Calculated properties

According to GGA-PBEsol, hexagonal TiB₂ has a c33 of 473.8 GPa, a c44 of 275.2 GPa, a Poisson's ratio νH in the Hill approximation of 0.121, an isotropic aggregate VP of 11.67 km s⁻¹, a polycrystalline shear wave velocity of 7.665 km s⁻¹ and an elastic-constant Debye temperature TD of 1231 K. When it is measured, the C33 is 439.3 GPa (single crystal), the C44 is 262.6 GPa (single crystal, 300 K), the Poisson's ratio is 0.11 (ceramic, hot pressed), the longitudinal speed of sound is 11.3 km/s (ceramic, elastic shock wave velocity), the transverse speed of sound is 7431 m/s (ceramic) and the Debye temperature is 1010 K.
According to GGA-PBEsol, GaBPSb [P3m1] (under biaxial strain of +3% in the (0001) plane) has a c33 of 214.2 GPa, a c44 of 46.33 GPa, a strain energy Es of 22.04 meV per atom, a Poisson's ratio νH in the Hill approximation of 0.171, an isotropic aggregate VP of 5.614 km s⁻¹ and a polycrystalline shear wave velocity of 3.536 km s⁻¹.
At the GGA-PBEsol level, Ba₂NH [R3̄m] shows a c33 of 55.54 GPa, a c44 of 19.75 GPa, a Poisson's ratio νH in the Hill approximation of 0.257, an isotropic aggregate VP of 3.551 km s⁻¹, a polycrystalline shear wave velocity of 2.031 km s⁻¹ and an elastic-constant Debye temperature TD of 235.5 K.
At the GGA-PBEsol level, Ni₂TlS₂ [I4/mmm] shows a c33 of 65.09 GPa, a c44 of 16.30 GPa, a Poisson's ratio νH in the Hill approximation of 0.342, an isotropic aggregate VP of 3.377 km s⁻¹, a polycrystalline shear wave velocity of 1.655 km s⁻¹ and an elastic-constant Debye temperature TD of 213.8 K. Experiment gives Ni2TlS2 (I4/mmm) a Debye temperature of 197 K (ThCr2Si2-type tetragonal, single crystal, calorimetric, specific heat at 1 T).
According to GGA-PBEsol, ordered Sc₀.₅In₀.₅N [P3m1] has a c33 of 156.7 GPa, a c44 of 48.53 GPa, a Poisson's ratio νH in the Hill approximation of 0.349, an isotropic aggregate VP of 6.179 km s⁻¹, a polycrystalline shear wave velocity of 2.978 km s⁻¹ and an elastic-constant Debye temperature TD of 406.2 K.
At the GGA-PBEsol level, LaRuGa [P4/nmm] shows a c33 of 84.81 GPa, a c44 of 4.97 GPa, a Drude ħω_p (rms average over x, y and z) of 2.558 eV, an intraband plasma energy for polarisation parallel to the basal plane of 2.548 eV, an intraband plasma frequency ωp (E ∥ c) of 2.578 eV and an orientationally averaged ρλ figure of merit of 27.68 10⁻¹⁶ Ω m².
At the GGA-PBEsol level, LiIO₃ [P6₃] shows a c33 of 58.91 GPa, a c44 of 22.98 GPa, a Poisson's ratio νH in the Hill approximation of 0.219, an isotropic aggregate VP of 4.002 km s⁻¹, a polycrystalline shear wave velocity of 2.400 km s⁻¹ and an elastic-constant Debye temperature TD of 337.8 K. Measurements on LiIO3 (P63) find a C33 of 55.9 GPa (α, single crystal, constant electric field), a C44 of 18 GPa (α, hexagonal, single crystal, 293 K, ultrasonic), a Poisson's ratio of 0.23, a longitudinal speed of sound of 3.864 km/s (hexagonal, 298 K, Hill average of measured adiabatic single-crystal elastic constants), a transverse speed of sound of 2.24 km/s (hexagonal, 298 K, Hill average of measured adiabatic single-crystal elastic constants) and a Debye temperature of 311.2 K (hexagonal, 298 K, from elastic constants, Hill average of single-crystal elastic constants).
At the GGA-PBEsol level, K₄BeSb₂ [R3̄m] shows a c33 of 37.44 GPa, a c44 of 2.64 GPa, a Poisson's ratio νH in the Hill approximation of 0.329, an isotropic aggregate VP of 2.956 km s⁻¹, a polycrystalline shear wave velocity of 1.493 km s⁻¹ and an elastic-constant Debye temperature TD of 146.3 K.
According to GGA-PBEsol, Zn2STe [P3m1] (+3% biaxial strain in the (0001) plane) has a c33 of 105.5 GPa, a c44 of 22.58 GPa, a strain energy Es of 13.27 meV per atom, an average in-plane stress (σxx + σyy)/2 (tensile > 0) of 3.233 GPa, a Poisson's ratio νH in the Hill approximation of 0.285 and an isotropic aggregate VP of 4.104 km s⁻¹.
According to GGA-PBEsol, delafossite YCuO₂ [R3̄m] has a c33 of 288.7 GPa, a c44 of 14.00 GPa and a Poisson's ratio νH in the Hill approximation of 0.372.
At the r²SCAN level, NiAgIr₂ [P4/mmm] shows a c33 of 288.6 GPa, a c44 of 110.3 GPa, a Drude ħω_p (rms average over x, y and z) of 6.700 eV, an intraband plasma energy for polarisation parallel to the basal plane of 7.164 eV, an intraband plasma frequency ωp (E ∥ c) of 5.658 eV and an orientationally averaged ρλ figure of merit of 5.412 10⁻¹⁶ Ω m².
According to r²SCAN, ordered Hf₀.₂₅Zr₀.₇₅N [P4/mmm] has a c33 of 561.3 GPa, a c44 of 129.6 GPa, a Poisson's ratio νH in the Hill approximation of 0.250, an isotropic aggregate VP of 7.381 km s⁻¹, a polycrystalline shear wave velocity of 4.261 km s⁻¹ and an elastic-constant Debye temperature TD of 616.1 K.
At the GGA-PBEsol level, GaBP2 [P3m1] (+1% biaxial strain in the (0001) plane) shows a c33 of 301.3 GPa, a c44 of 65.66 GPa, a strain energy Es of 2.218 meV per atom, an average in-plane stress (σxx + σyy)/2 (tensile > 0) of 2.531 GPa, a Poisson's ratio νH in the Hill approximation of 0.198 and an isotropic aggregate VP of 7.502 km s⁻¹.
According to GGA-PBEsol, GaAlP2 [P3m1] (+1% uniaxial strain along [0001]) has a c33 of 176.9 GPa, a c44 of 38.39 GPa, a strain energy Es of 1.024 meV per atom, an applied uniaxial stress (σ > 0 for tension) of 1.632 GPa, a Poisson's ratio νH in the Hill approximation of 0.258 and an isotropic aggregate VP of 6.750 km s⁻¹.
According to GGA-PBEsol, hexagonal HfB₂ has a c33 of 475.0 GPa, a c44 of 277.6 GPa, a Poisson's ratio νH in the Hill approximation of 0.135, an isotropic aggregate VP of 7.312 km s⁻¹, a polycrystalline shear wave velocity of 4.751 km s⁻¹ and an elastic-constant Debye temperature TD of 726.7 K. Measurements on it find a Poisson's ratio of 0.118 and a Debye temperature of 499 K (calorimetric, low temperature, acoustic modes only convention, low-temperature heat capacity).
According to GGA-PBEsol, Ta₂VNbC₂ [P3m1] has a c33 of 467.9 GPa, a c44 of 94.54 GPa, a Drude ħω_p (rms average over x, y and z) of 2.497 eV, an intraband plasma energy for polarisation parallel to the basal plane of 2.484 eV, an intraband plasma frequency ωp (E ∥ c) of 2.523 eV and an orientationally averaged ρλ figure of merit of 31.35 10⁻¹⁶ Ω m².
At the GGA-PBEsol level, InAl₂N₃ [P3m1] (under biaxial strain of +1.5% in the (0001) plane) shows a c33 of 353.6 GPa, a c44 of 71.36 GPa, a strain energy Es of 5.815 meV per atom, an average in-plane stress (σxx + σyy)/2 (tensile > 0) of 5.308 GPa, a Poisson's ratio νH in the Hill approximation of 0.275 and an isotropic aggregate VP of 7.559 km s⁻¹.
According to GGA-PBEsol, ScAlN2 [R-3m] has a c33 of 509.7 GPa, a c44 of 143.7 GPa, a Poisson's ratio νH in the Hill approximation of 0.220, an isotropic aggregate VP of 10.24 km s⁻¹, a polycrystalline shear wave velocity of 6.137 km s⁻¹ and an elastic-constant Debye temperature TD of 946.6 K.
According to GGA-PBEsol, AlH₃ [R3̄c] (under biaxial strain of +1.5% in the (0001) plane) has a c33 of 115.0 GPa, a c44 of 54.53 GPa, a strain energy Es of 0.755 meV per atom, an average in-plane stress (σxx + σyy)/2 (tensile > 0) of 0.966 GPa, a Poisson's ratio νH in the Hill approximation of 0.028 and an isotropic aggregate VP of 7.782 km s⁻¹.
According to GGA-PBEsol, Al₃N₂P [P3m1] has a c33 of 306.2 GPa, a c44 of 47.05 GPa, a Drude ħω_p (rms average over x, y and z) of 3.011 eV, an intraband plasma energy for polarisation parallel to the basal plane of 3.236 eV, an intraband plasma frequency ωp (E ∥ c) of 2.501 eV and an orientationally averaged ρλ figure of merit of 32.23 10⁻¹⁶ Ω m².
According to GGA-PBEsol, SrCu₂Se₂ [I4/mmm] has a c33 of 117.4 GPa, a c44 of 14.75 GPa, a Poisson's ratio νH in the Hill approximation of 0.346, an isotropic aggregate VP of 3.968 km s⁻¹, a polycrystalline shear wave velocity of 1.927 km s⁻¹ and an elastic-constant Debye temperature TD of 239.7 K.
At the r²SCAN level, HfVMoC₂ [R3m] shows a c33 of 461.6 GPa, a c44 of 120.7 GPa, a Drude ħω_p (rms average over x, y and z) of 3.910 eV, an intraband plasma energy for polarisation parallel to the basal plane of 3.963 eV, an intraband plasma frequency ωp (E ∥ c) of 3.801 eV and an orientationally averaged ρλ figure of merit of 17.15 10⁻¹⁶ Ω m².
At the GGA-PBEsol level, VMoC [I-4m2] shows a c33 of 268.6 GPa, a c44 of 121.3 GPa, a Drude ħω_p (rms average over x, y and z) of 3.716 eV, an intraband plasma energy for polarisation parallel to the basal plane of 4.279 eV, an orientationally averaged ρλ figure of merit of 11.52 10⁻¹⁶ Ω m² and a basal-plane ρλ of 8.724 10⁻¹⁶ Ω m².
According to GGA-PBEsol, CaCN₂ [R3̄m] has a c33 of 212.6 GPa, a c44 of 6.67 GPa and a Poisson's ratio νH in the Hill approximation of 0.380.
At the GGA-PBEsol level, CaNi₂Si₂ [I4/mmm] shows a c33 of 185.5 GPa, a c44 of 67.74 GPa, a Poisson's ratio νH in the Hill approximation of 0.284, an isotropic aggregate VP of 6.370 km s⁻¹, a polycrystalline shear wave velocity of 3.499 km s⁻¹ and an elastic-constant Debye temperature TD of 471.6 K.
At the GGA-PBEsol level, SiC [P6̄m2] shows a c33 of 532.0 GPa, a c44 of 103.0 GPa, a Poisson's ratio νH in the Hill approximation of 0.188, an isotropic aggregate VP of 11.59 km s⁻¹, a polycrystalline shear wave velocity of 7.189 km s⁻¹ and an elastic-constant Debye temperature TD of 1064 K. Experiment gives SiC (3C, F-43m) a Debye temperature of 1200 K. Experiment gives SiC (phase not stated) a Poisson's ratio of 0.16 (ceramic, hot pressed), a longitudinal speed of sound of 12021 m/s (ceramic, direct sintered, density 3.147 g/cm3, ultrasonic) and a transverse speed of sound of 7.49 km/s.
At the GGA-PBEsol level, BaGeF6 [R-3m] shows a c33 of 125.5 GPa, a c44 of 19.45 GPa, a Poisson's ratio νH in the Hill approximation of 0.306, an isotropic aggregate VP of 4.354 km s⁻¹, a polycrystalline shear wave velocity of 2.304 km s⁻¹ and an elastic-constant Debye temperature TD of 320.6 K.
According to GGA-PBEsol, wurtzite ZnS [P6₃mc] has a c33 of 151.2 GPa, a c44 of 28.33 GPa, a Poisson's ratio νH in the Hill approximation of 0.313, an isotropic aggregate VP of 5.434 km s⁻¹, a polycrystalline shear wave velocity of 2.833 km s⁻¹ and an elastic-constant Debye temperature TD of 352.6 K. As measured, it has a C33 of 140 GPa (single crystal, ultrasonic), a C44 of 28.6 GPa and a Poisson's ratio of 0.31 (single crystal). As measured, ZnS (F-43m) has a transverse speed of sound of 2.776 km/s (295 K, Voigt-Reuss-Hill average of measured elastic constants). As measured, ZnS (sphalerite, F-43m) has a longitudinal speed of sound of 5.31 km/s (mean value for mineral). As measured, ZnS (zincblende, F-43m) has a Debye temperature of 315 K.
At the GGA-PBEsol level, LaRu₃B₂ [P6/mmm] shows a c33 of 374.2 GPa, a c44 of 102.7 GPa, a highest Γ-point phonon frequency of the simulation cell of 694.1 cm-1, a Poisson's ratio νH in the Hill approximation of 0.303, an isotropic aggregate VP of 6.182 km s⁻¹ and a polycrystalline shear wave velocity of 3.287 km s⁻¹.
At the GGA-PBEsol level, Cu₂TlS₂ [I4/mmm] shows a c33 of 68.33 GPa, a c44 of 16.40 GPa, a Poisson's ratio νH in the Hill approximation of 0.316, an isotropic aggregate VP of 3.324 km s⁻¹, a polycrystalline shear wave velocity of 1.725 km s⁻¹ and an elastic-constant Debye temperature TD of 218.2 K.
At the GGA-PBEsol level, scheelite-type NaO₄I shows a c33 of 51.33 GPa, a c44 of 14.31 GPa, a Poisson's ratio νH in the Hill approximation of 0.280, an isotropic aggregate VP of 3.530 km s⁻¹, a polycrystalline shear wave velocity of 1.951 km s⁻¹ and an elastic-constant Debye temperature TD of 268.9 K.
At the GGA-PBEsol level, defect chalcopyrite CdIn₂Te₄ shows a c33 of 39.28 GPa, a c44 of 20.27 GPa, a Poisson's ratio νH in the Hill approximation of 0.268, an isotropic aggregate VP of 2.775 km s⁻¹, a polycrystalline shear wave velocity of 1.563 km s⁻¹ and an elastic-constant Debye temperature TD of 159.0 K.